Calculated properties

| Compound | Space group | System | observed | Method | Remark | Result |
|---|---|---|---|---|---|---|
| tetragonal Fe1 Mo1 | #129 | - | - | HSE06 | not the ground state | DOS within ~0.2 eV of E<sub>F</sub> 0.464 states/eV per atom; spin polarization ratio near the Fermi energy -22.13 %; maximum site-projected spin moment 3.049 μB |
| Pt2NiAl3 | P-4m2 | - | - | PBEsol | - | R at 589 nm 64.65 %; index of refraction at 589 nm 2.402; optical extinction coefficient at a wavelength of 589 nm 3.950; index of refraction at 193 nm 1.015; optical extinction coefficient at a wavelength of 193 nm 1.821 |
| monoclinic Ag2 Se3 Si1 | #14 | - | - | HSE06 | - | computed minimum direct band gap 1.857 eV |
| HfZrSn2O8 | Pm | - | - | PBEsol | - | average volume per atom 11.6 Å^3/atom |
| monoclinic Cl4 H2 Si2 | #14 | - | - | HSE06 | - | computed E<sub>g</sub> 5.79 eV |
| orthorhombic As1 Ga4 N1 P2 | #25 | on the lattice of Al4NP2As | - | HSE06 | - | computed E<sub>g</sub> 1.08 eV |
| tetragonal Cs4 Cu1 O2 Rb1 Se1 | #123 | - | - | HSE06 | - | lattice constant a 5.920 Å; lattice constant c 9.164 Å; volumetric mass density 4.093 g/cm³; average nearest-neighbor distance 2.659 Å |
| Ag3BiSe4 | I-42m | -2.4% biaxial strain in the (001) plane | - | r2SCAN | - | DOS within ~0.2 eV of E<sub>F</sub> 0.520 states/eV per atom; total energy per atom referenced to zero strain 2.967 meV per atom; mean in-plane stress σ<sub>∥</sub> (positive = tensile) -0.670 GPa |
| PbFBr | - | sheet, on the lattice of PbFI | - | HSE03 | - | computed minimum direct band gap 4.201 eV; hole effective mass (harmonic mean over directions) 0.943 m_e |
| D1a WNi<sub>4</sub> | - | - | volume = 11.67 Å³/atom (diffraction) | HSE06 | - | average volume per atom 11.3 Å^3/atom |
| TaNi7 | I4/mmm | on the lattice of TaPd7 | - | r2SCAN | - | computed E<sub>g</sub> 0.00 eV |
| double perovskite Ba<sub>2</sub>ScTaO<sub>6</sub> | - | - | - | HSE06 | - | heat of formation -3.36 eV atom⁻¹ |
| C4H8CuN2O4 | P21/c | at 2 GPa | - | MN15 | - | maximum site-projected spin moment 0.685 μB |
| monoclinic Co1 Mo1 Nb1 | #8 | at 5 GPa | - | HSE06 | - | computed E<sub>g</sub> 0.00 eV |
| HfCu2Zn | P4/mmm | on the lattice of TiCu2Zn | - | r2SCAN | - | average nearest-neighbor distance 2.536 Å; mean Hf-site bond distance (CN = 12) 2.770 Å |
| tetragonal Cd1 Mg4 S2 Se3 | #119 | - | - | r2SCAN | - | bulk modulus B<sub>0</sub> 55 GPa |
| trigonal ordered In<sub>0.5</sub>Ga<sub>0.5</sub>P | #156 | +3% biaxial strain in the (0001) plane | unstrained In0.5Ga0.5P (alloy, F-43m): band gap = 1.9 eV (298 K, direct, disordered, lattice-matched to GaAs, spectroscopic ellipsometry) | r2SCAN | - | computed minimum direct band gap 0.559 eV |
| orthorhombic ordered In<sub>0.25</sub>Al<sub>0.75</sub>P | #69 | on the lattice of InAl3As4 | - | WC | - | DOS within ~0.2 eV of E<sub>F</sub> 0.494 states/eV per atom |
| Ir3B2 | Imma | - | - | r2SCAN | - | lattice constant a 2.839 Å; unit cell dimension b 5.723 Å; lattice constant c 14.52 Å; volumetric mass density 16.85 g/cm³; average nearest-neighbor distance 2.115 Å; shortest Ir nearest-neighbour distance 2.068 Å |
| KTlO | C2/m | -3.6% uniaxial strain along [010] | - | mBJ | - | computed minimum direct band gap 2.649 eV |
| orthorhombic Ag1 Co1 Cu1 Ni1 | #25 | -0.5% uniaxial strain along [001] | - | HSE06 | - | computed E<sub>g</sub> 0.00 eV |
| Ba2PbTe3 | P-3m1 | - | - | PBEsol | - | computed E<sub>g</sub> 1.58 eV |
| orthorhombic Ag1 Mn1 S4 Ti1 | #74 | -1.5% biaxial strain in the (001) plane | - | PBEsol | - | net magnetic moment μ 0.00 μ_B/atom |
| orthorhombic titanium dichloride (TiCl<sub>2</sub>) | #42 | - | - | rVV10 | doubtful | electron effective mass m* 1.19 m_e |